Calculated properties

Nb₂NiAl₃ in #194, +1.2% biaxial strain in the (10-10) plane by r2SCAN → unit-cell edge length c 7.881 Å, theoretical density 6.001 g/cm³, average nearest-neighbour interatomic distance 2.593 Å, shortest Ni nearest-neighbour distance 2.462 Å, longest Ni bond length in the first coordination shell 2.474 Å, perpendicular strain ε⊥ along the (101̄0) normal -0.619 %
TiInSn in #63, on the lattice of ZrInSn by r2SCAN → calculated Eg 0.00 eV
Pb₂Mg₂SSe₃ in #99, at 1.5 GPa by WC (remark: doubtful) → CBM effective mass 0.25 m_0
HfZrSnSe₆ in #149 by HSE06 → calculated Eg 0.55 eV
PbSiGe2 in Pmm2, +1.5% biaxial strain in the (001) plane by HSE06 → V/N 26.5 Å3/atom
InGeP in #156 by PET-OMAD-S (machine-learned potential) (remark: without LO-TO splitting) → top zone-centre optical mode 264 cm-1
Zn₅S₃Se₂ in #160, -1.5% uniaxial strain along [0001] by vdW-DF2 → V/N 22.5 Å3/atom
MgCo2O4 in Fd-3m by r2SCAN → Voigt–Reuss–Hill shear modulus 82.92 GPa, Young's modulus (Voigt–Reuss–Hill average) 220.8 GPa, C11 283.7 GPa, C12 185.7 GPa, C44 118.0 GPa
La₄FeCuCo₂Ge₈ in #8, at 7.5 GPa by r2SCAN → mean density of states in a window of roughly ±0.4 eV centred on EF 0.483 states/eV per atom
PuAs in Fm-3m by MACE-MPA-0 (machine-learned potential) → formation energy -1.13 eV/atom
Co₂PtCu₄ in #44 by SevenNet-l3i5 (machine-learned potential) (remark: without LO-TO splitting) → top zone-centre optical mode 277 cm-1
Cs₂ScI₅ in #123, +1.5% uniaxial strain along [001], other dimensions held by PBEsol (remark: doubtful) → hole eff. mass (directional harmonic avg.) 0.798 m_0
RbMnVF₆ in #149, on the lattice of KMnVF6 by PBEsol+DMFT → largest paramagnetic-state d-shell local moment at long times 4.909 Bohr magnetons, max. instantaneous d moment 4.918 Bohr magnetons
C₁₃H₆F₃I₂N in #19, at 4 GPa by HSE06+D3 → cell parameter a 3.792 Å, lattice parameter b 13.42 Å, unit-cell edge length c 22.32 Å, theoretical density 2.848 g/cm³, average nearest-neighbour interatomic distance 1.280 Å, shortest I nearest-neighbour distance 2.048 Å [experiment: C13H6F3I2N (P212121): a = 4.229, b = 14.112, c = 23.312 Å (120 K, diffraction, on the paper's own axes)]
Rb₂Na₂Pb₄SbAs₃ in #8, +1% biaxial strain in the (001) plane by MS0 → calculated Eg 0.35 eV
Mn₈Ge in #139, -0.8% biaxial strain in the (001) plane by LDA → calculated Eg 0.00 eV
Bi₄P₃Se in #6 by PBEsol → average nearest-neighbor distance at the 6-coordinate P site 2.923 Å
alpha-tetrathiafulvalene (C6H4S4) in P21/c, at 4 GPa by r²SCAN+D3(BJ) → longest C bond length in the first coordination shell 1.346 Å, dilatation ΔV/V -15.75 %
Sc₅Sb₄S in #71 by mBEEF → calculated Eg 0.00 eV
Ag4Cu3Al in I4/mmm by PBEsol → mean density of states in a window of roughly ±0.2 eV centred on EF 0.296 states/eV per atom
Ga₂Al₄P₃As₃ in #8 by HSE06 (remark: doubtful: it includes the strain energy of another functional's geometry) → formation energy -0.61 eV/atom
Cs₂SrSnGeTe₄ in #8 by HSE06 → calculated direct band gap 1.366 eV
Ga₂SbP₃ in #156 by PBEsol → V/N 22.6 Å3/atom
BaSiN₂ in #122 by PBEsol → lowest optical phonon frequency at Γ (imaginary shown as negative) 83.02 cm-1, average high-frequency dielectric constant 6.184, long-wavelength index of refraction (isotropic average) 2.487, optical anisotropy Δn (ne − no) -0.113